[SCAN] magnesium selenide in R3m: mean atomic volume = 26.0 Å3/atom
[DFT (r2SCAN)] LaNb2Ru3 in P4/mmm: mean atomic volume = 18.0 Å3/atom
[CHGNet 0.3.0 (machine-learned potential)] rhombohedral aluminum carbide, uniaxially strained by -1.5% along [1-100]: mean atomic volume = 11.6 Å3/atom; vs experimental value: unstrained Al4C3 (R-3m): volume = 11.42 Å³/atom (diffraction)
[DFT-LDA] Y3NiAl4 in Im-3m (remark: doubtful: the cell and its end members may not have kept one structure): enthalpy of mixing ΔH_mix from the Pm-3m end members YAl and NiAl = 320.8 meV per atom
[DFT (PBEsol)] SrPdP in P6_3/mmc (remark: without LO-TO splitting): highest phonon wavenumber at q = 0 (without LO–TO splitting) = 317 1/cm
[DFT (PBEsol)] calcium trisulfide in Aea2, -2.25% (001) biaxial strain (remark: without LO-TO splitting): highest phonon wavenumber at q = 0 (without LO–TO splitting) = 478 1/cm
[DFT-LDA] Ba3SiO5 in P-43m: ΔEf = -3.32 eV/atom
[DFT (r2SCAN)] MgYAuGa in F-43m: ΔEf = -0.68 eV/atom
[hybrid DFT (HSE06)] Nb5AlC2 in P-6m2: DOS near EF (about ±0.2 eV) = 0.474 states/eV per atom
[HISS] orthorhombic SrCuO2 (remark: doubtful): theoretical band gap Eg = 1.54 eV; vs experimental value: optical gap = 1.42 eV (roughly, for light polarised along the Cu–O chains, at 300 K, by optical absorption and photoreflectance, on a single crystal)
[AM05] Zr2Co2Ag in Immm, +1.5% biaxial strain in the (001) plane, other dimensions held: DOS near EF (about ±0.2 eV) = 0.876 states/eV per atom, spin polarization near EF = -4.69 %, largest on-site spin moment = 0.416 μB
[r2SCAN+D3(BJ)] HfZrS2Te2 in Cm: softest optical mode frequency at q = 0 (negative if unstable) = 63.11 1/cm
[hybrid DFT (HSE06)] Au2AgZn in Cmmm: mean atomic volume = 16.8 Å3/atom
[rVV10] fluorite-type strontium chloride, uniaxially strained by -0.8% along [110] (remark: without LO-TO splitting): highest phonon wavenumber at q = 0 (without LO–TO splitting) = 187 1/cm
[r2SCANh] La4Sc2O9 in P3m1: theoretical band gap Eg = 4.40 eV
[SCAN+rVV10] Sn7Sb in I-42m: theoretical band gap Eg = 0.00 eV